Simulation summary

Compound & Space group & Case & Method & Remark & Result & experiment \\
\hline
Ba$_2$O$_6$SeTe & Pm, No. 6 & - & PBEsol & - & atomic volume 17.6 Å^3/atom & - \\
AlN$_3$ScY & Imm2, No. 44 & at a pressure of 8 GPa & PBEsol & doubtful & electron effective mass 0.27 m0 & - \\
AlGa$_2$N$_4$Y & I$\bar{4}$m2, No. 119 & - & PET-OMAD-S (machine-learned potential) & without LO-TO splitting & highest optical phonon frequency at Γ 703 cm⁻¹ & - \\
In2AlNSb2 & P3m1 & at 2 GPa & LAK & - & mean density of states in a window of roughly ±0.2 eV centred on E$_F$ 0.149 states/eV per atom & - \\
LiS$_3$Sb & R3c, No. 161 & - & PET-MAD-S 1.6 (machine-learned potential) & - & heat of formation -0.45 eV per atom & - \\
O$_6$Pb$_2$SnZr & Pmm2, No. 25 & - & MACE-MPA-0 (machine-learned potential) & - & atomic volume 14.7 Å^3/atom & - \\
Co$_2$FePd & I4/mmm, No. 139 & +2.4% biaxial (001) strain at constant perpendicular cell length & EAM (force field) & - & ΔE vs. the undeformed cell 15.19 meV/atom; average in-plane stress (tensile positive) 7.922 GPa & - \\
Sn3SiO8 & Pmmm & on the lattice of Sn3GeO8 & PBEsol & - & mean nearest-neighbor separation 1.974 Å; mean distance between the silicon site and the 6 closest atoms 1.927 Å & - \\
O$_6$Pb$_2$SnTi & R3m, No. 160 & - & r²SCAN & - & electron effective mass 0.99 m0 & - \\
AlIn$_5$Li$_6$ & P3m1, No. 156 & at a pressure of 2.5 GPa & PET-OMAD-S (machine-learned potential) & - & atomic volume 17.7 Å^3/atom & - \\
O$_4$TiW & Cmmm, No. 65 & -2% uniaxial deformation along [100] & PET-OMAD-S (machine-learned potential) & - & ΔE vs. the undeformed cell 6.435 meV/atom; stress along the uniaxial loading direction (positive for tension) -9.660 GPa & - \\
cinnabar-type mercury(II) telluride & - & - & PBE+D3(BJ) & - & C$_{33}$ 51.90 GPa; C$_{44}$ 19.78 GPa; Poisson's ratio (Voigt–Reuss–Hill average) 0.281 & HgTe (F-43m): Poisson's ratio 0.35 (290 K, Hill average from single-crystal stiffnesses) \\
Ir2GaAs & P-6m2 & - & PBEsol & - & atomic volume 16.1 Å^3/atom & - \\
CTaV & P3m1, No. 156 & - & PET-OMat-S (machine-learned potential) & - & K$_0$ 221 GPa & - \\
Pb2BiTaO6 & P4/mmm & - & PBEsol+U & - & atomic volume 15.0 Å^3/atom & - \\
AgLiNbO$_6$Ta & R3, No. 146 & +2% uniaxial deformation along [0001] & PBE & - & atomic volume 12.1 Å^3/atom & - \\
moncheite (platinum ditelluride) & - & - & LDA & doubtful & Fermi-surface average of v$_F$ 5.943 10⁵ m/s & - \\
Al$_4$Cu$_3$Ni$_5$ & P3m1, No. 156 & - & PBE & doubtful: it includes the strain energy of another functional's geometry & heat of formation -0.38 eV per atom & - \\
Al$_2$Ga$_2$InSb$_5$ & Cm, No. 8 & +0.8% biaxial strain parallel to (010) & PET-OMAD-S (machine-learned potential) & - & atomic volume 30.2 Å^3/atom & - \\
HfO$_8$Si$_2$Sn & Imm2, No. 44 & - & PBEsol & - & reciprocal of the direction-averaged inverse hole effective mass 1.590 m0 & - \\
BFeV & Pmma, No. 51 & - & PBE & - & heat of formation -0.57 eV per atom & - \\
CdMn3Se4 & P3m1 & +1.6% biaxial strain in the (0001) plane & r²SCAN & - & net spin moment 1.88 Bohr magnetons per atom & - \\
BaS$_3$Sn & P6$_3$/mmc, No. 194 & - & PBEsol & doubtful: the gap is so narrow that the bands may be inverted & electron effective mass 0.43 m0 & - \\
thallium gallium ditelluride (TlGaTe$_2$) & I4/mcm, No. 140 & - & PBEsol & - & atomic volume 29.5 Å^3/atom & volume 30.48 Å³/atom (diffraction) \\